First-principles data

compound	space group	system	functional	remark	result	lab value
wurtzite InN	P6_3mc, No. 186	-	DFT-LDA	-	VRH shear modulus G 50.36 GPa; VRH-averaged elastic modulus E 134.3 GPa; elastic stiffness c11 209.8 GPa; elastic stiffness c12 108.7 GPa; elastic stiffness c13 89.96 GPa; elastic stiffness c33 212.1 GPa	C12 = 104 GPa (wurtzite, 300 K); InN (P63mc): C11 = 225 GPa (film, grazing-incidence inelastic x-ray scattering), C13 = 108 GPa (film, grazing-incidence inelastic x-ray scattering), C33 = 265 GPa (film, grazing-incidence inelastic x-ray scattering)
L12 PtFe3	-	-	BLYP	doubtful: it includes the strain energy of another functional's geometry	E_form -0.03 eV per atom	-
B2NP	R3m, No. 160	Pm atomic arrangement with 50% mixed pairs	PET-MAD-S 1.6 (machine-learned potential)	-	energy relative to the ordered R3m structure -1.866 meV atom⁻¹	-
Cd4S3Se	P3m1, No. 156	-	PBE+D3(BJ)	doubtful: it includes the strain energy of another functional's geometry	E_form -0.63 eV per atom	-